Calculated properties

* C2INO (P-1, #2): MGGAC m_e* 2.36 m_e
* CaCl2-type tin dioxide (Pnnm, #58): r2SCAN atomic volume 12.1 Å³/atom [experiment: SnO2 (P42/mnm): volume = 11.92 Å³/atom (diffraction)]
* gold tantalum bromide AuTaBr6 (R-3, #148): PBEsol m_e* 0.89 m_e
* intermetallic Ti3Fe4Ga (P4/mmm, #123): PET-OMat-S (machine-learned potential) atomic volume 12.7 Å³/atom
* intermetallic Al3NiRu (P3m1, #156): MS0 atomic volume 14.5 Å³/atom
* intermetallic Mn7Pd9 (I4/mmm, #139): PBEsol+DMFT largest long-lived d-shell local moment in the paramagnetic state 4.029 μB, maximum instantaneous local moment of a d shell 4.108 μB
* C22H8NiO6S12 (P2_1/c, #14), under 1.5 GPa pressure: HSE06+D3(BJ) (remark: doubtful: the result may have an error that comes from the set-up or the analysis) hole conductivity effective mass (directional harmonic mean) 1.601 m_e
* zinc copper gallium selenide Zn2CuGaSe4 (Fmm2, #42): r2SCAN atomic volume 22.3 Å³/atom
* ruthenium gallium chloride RuGaCl6 (R-3, #148), (0001) plane strained biaxially by +3%, remaining dimensions unchanged: HSE06 calculated E_gap 1.72 eV
* Cs2FeBrF6 (I4/mmm, #139), uniaxially strained by +1.2% along [110]: PBEsol atomic volume 20.0 Å³/atom
* YPdGeSi (Cmcm): PET-OMat-S (machine-learned potential) (remark: without LO-TO splitting) maximum zone-center phonon frequency (no LO-TO splitting) 318 cm-1
* YScCO (R-3m): PBEsol (remark: doubtful: the gap is so narrow that the bands may be inverted) hole conductivity effective mass (directional harmonic mean) 0.348 m_e
* epsilon1-copper germanide (Pmmn, #59), under biaxial strain of +2% in the (001) plane: PBEsol atomic volume 12.5 Å³/atom
* MgCrO3 (Cmcm): SevenNet-0 (machine-learned potential) B_0 95 GPa
* GeSi8C (R3m, #160), at the lattice parameters of SnSi8C: HSE06 calculated E_gap 0.00 eV
* AgAuSn8 (C222): r2SCAN average DOS within approximately ±0.2 eV of the Fermi level 0.423 states/eV per atom